Q: What does PBEsol give for In2CS (space group P3m1, No. 156)?
A: The volume is 20.5 Å³/atom.

Q: What does PBE give for Mo2WAl (space group Imm2)?
A: The volume is 15.6 Å³/atom.

Q: What does MACE-MPA-0 (machine-learned potential) give for Si12C10SnGe (space group Amm2, No. 38)?
A: The volume is 12.1 Å³/atom.

Q: What does PBE give for Zn2SeTe (space group P3m1)?
A: The volume is 26.6 Å³/atom.

Q: What does rigid-ion Morse (force field) give for α-ErLiO2 (remark: doubtful: it relaxed to a cell whose proportions differ from the given one's by over 8%)?
A: The volume is 11.7 Å³/atom.
As measured, ErLiO2 (I41/amd) has a volume of 12.53 Å³/atom (diffraction).

Task: estimate the rev-vdW-DF2 result for 1T-platinum disulphide.
Answer: volume 18.1 Å³/atom
Experiment gives it a volume of 18.26 Å³/atom (diffraction).

Q: What does r2SCAN give for rock-salt LiCl (space group Fm-3m)?
A: The volume is 16.5 Å³/atom.
In the lab, it shows a volume of 17.00 Å³/atom (diffraction).

Task: estimate the PBE result for SnHfSO3 (space group Cm, No. 8).
Answer: volume 14.9 Å³/atom

Q: What does PET-OMat-S (machine-learned potential) give for sulvanite-type copper tantalum sulfide (space group P-43m, No. 215)?
A: The volume is 21.1 Å³/atom.

Q: What does r2SCAN give for Pb2TeSe (space group P4/mmm, No. 123)?
A: The volume is 32.4 Å³/atom.

Task: estimate the SevenNet-0 (machine-learned potential) result for TaBiBa2O6 (space group C2/m, No. 12).
Answer: volume 16.2 Å³/atom

Task: estimate the PBEsol result for RuNiSi4 (space group P4/mmm, No. 123).
Answer: volume 13.9 Å³/atom

Task: estimate the PBE result for InAlO3 (space group P6_3/mmc, No. 194).
Answer: volume 11.3 Å³/atom

Q: What does r2SCAN give for calcium subnitride (space group R-3m, No. 166)?
A: The volume is 24.1 Å³/atom.
Experiment gives it a volume of 24.02 Å³/atom (298 K, diffraction).

Q: What does r2SCAN+rVV10 give for nickel dibromide (space group R-3m, No. 166)?
A: The volume is 23.4 Å³/atom.
When it is measured, the volume is 24.21 Å³/atom (diffraction).

Task: estimate the PBEsol result for Al2B3P5 (space group Cm, No. 8).
Answer: volume 14.7 Å³/atom

Task: estimate the SevenNet-l3i5 (machine-learned potential) result for AgYF4 (space group R-3m, No. 166).
Answer: volume 15.5 Å³/atom

Task: estimate the PBEsol result for Ti2CaSrO6 (space group I-42m, No. 121).
Answer: volume 11.4 Å³/atom

Task: estimate the PBEsol result for Cd2HgZn3Se3Te3 (space group P31m).
Answer: volume 28.1 Å³/atom

Task: estimate the CHGNet 0.3.0 (machine-learned potential) result for hexagonal FeTe (space group P63/mmc).
Answer: volume 18.4 Å³/atom
In the lab, it shows a volume of 17.67 Å³/atom (diffraction).

Q: What does PET-OMat-S (machine-learned potential) give for Al3InN4 (space group P3m1, No. 156)?
A: The volume is 11.9 Å³/atom.

Task: estimate the PET-OMat-S (machine-learned potential) result for Re4YLaSi2C2 (space group Amm2, No. 38).
Answer: volume 16.1 Å³/atom

Q: What does PBE give for zinc-blende gallium(III) antimonide?
A: The volume is 30.0 Å³/atom.

Q: What does PBE+D3(BJ) give for niobium(IV) selenide (space group P6_3/mmc, No. 194)?
A: The volume is 20.5 Å³/atom.
As measured, NbSe2 (P-6m2) has a volume of 21.56 Å³/atom (diffraction).